DFT results

hexagonal ErPdSn (space group P-62m, no. 189), (20-21)-oriented surface
functional: r2SCAN
surface energy per unit area: 1.22 J m⁻²

Sr2P2O7 (space group Pnma)
functional: r2SCAN+rVV10
modulus of rigidity (G): 31 GPa
modulus of elasticity: 82 GPa

tetragonal TiCo4Be3 (space group P4/mmm, no. 123)
functional: the RPA on formation and cohesion (on r2SCAN's orbitals)
cohesive energy in the random-phase approximation: 4.18 eV/atom

tetragonal Sm8Pd7ZnSb16 (space group I-4m2, no. 119)
functional: r2SCAN
bulk modulus B: 74 GPa

monoclinic CrSb7As24Te48 (space group Cm, no. 8)
functional: r2SCAN+rVV10
mass per unit volume: 5.91 g/cm³
energy relative to competing phases: 25 meV/atom
energy of cohesion: 2.74 eV/atom

HgSb4Te7 (space group P-3m1)
functional: HSE06
calculated smallest valence-to-conduction band separation at the same k-point: 0.22 eV
bandgap calculated with spin–orbit coupling (SOC): 0.07 eV

rhombohedral CrTi15S32 (space group R-3m, no. 166)
functional: r2SCANh
remark: the magnetic order is undecided
net spin moment: 0.07 μ_B/atom

cubic Ni21Sn2B6 (space group Fm-3m, no. 225)
functional: r2SCAN
net spin moment: 0.06 μ_B/atom

Nd2PdTe3 (space group Pnma)
functional: r2SCAN+rVV10
bulk modulus B: 60 GPa

orthorhombic PrTa2N4 (space group Cmcm, no. 63)
functional: r2SCAN
mass per unit volume: 10.76 g/cm³
energy relative to competing phases: -13 meV/atom
D(EF): 0.19 per eV per atom

tetragonal Mn3Ni9Ga4 (space group P4/mmm, no. 123)
functional: r2SCAN
net spin moment: 0.95 μ_B/atom

Mg4HgSe5 (space group I-4m2)
functional: r2SCAN+rVV10
Eb (hydrogenic donor): 40.6 meV
orbit radius of a donor electron in the hydrogenic model: 19.8 angstrom
total (electronic + ionic) dielectric constant ε0 for screening of a point charge: 9.1

monoclinic Ba2W2N5 (space group P21/c, no. 14)
functional: HSE06+D3
average volume per atom: 19.5 Å³/atom

hexagonal SrZrO3 (space group P63/mmc, no. 194)
functional: r2SCAN
ΔEf: -3.48 eV/atom
measured: SrZrO3 (Pnma): formation enthalpy -1767.3 kJ/mol (298 K)

hexagonal Er6MnBi2 (space group P-62m, no. 189), (10-10)-oriented surface
functional: r2SCAN
surface energy per unit area: 0.90 J m⁻²

monoclinic YAsP4 (space group P21/m, no. 11)
functional: r2SCAN+rVV10
net spin moment: 0.00 μ_B/atom

Cs2PbO3 (space group Cmcm)
functional: r2SCAN
bulk modulus B: 42 GPa

rhombohedral Sb2TeSe2 (space group R-3m, no. 166), (0001)-oriented surface
functional: r2SCAN+rVV10
surface energy per unit area: 0.16 J m⁻²

stannite Cu2CdGeS4
functional: r2SCAN+rVV10
average volume per atom: 19.5 Å³/atom
measured: Cu2CdGeS4 (Pmn21): volume 19.85 Å³/atom (diffraction)

tetragonal Nb2OF5 (space group I4/mmm, no. 139), (110)-oriented surface, slab: large
functional: RPBE
ΔE_H2O* (RPBE): -0.97 eV

trigonal HfSeS (space group P3m1, no. 156)
functional: r2SCAN+D4
average volume per atom: 24.2 Å³/atom

GeSi2O6 (space group C2)
functional: the study of doping limits (r2SCAN, against HSE06's band edges)
p-type pinning energy relative to the VBM: 0.75 eV
n-type dopability limit below the conduction-band minimum (CBM): 0.20 eV

hexagonal Sm2RhGe3 (space group P6/mmm, no. 191)
functional: r2SCAN
mass per unit volume: 8.15 g/cm³
energy relative to competing phases: 8 meV/atom
D(EF): 0.42 per eV per atom

monoclinic Cu2MgSiSe3S (space group Cm, no. 8), (001)-oriented surface
functional: r2SCAN
surface energy per unit area: 0.35 J m⁻²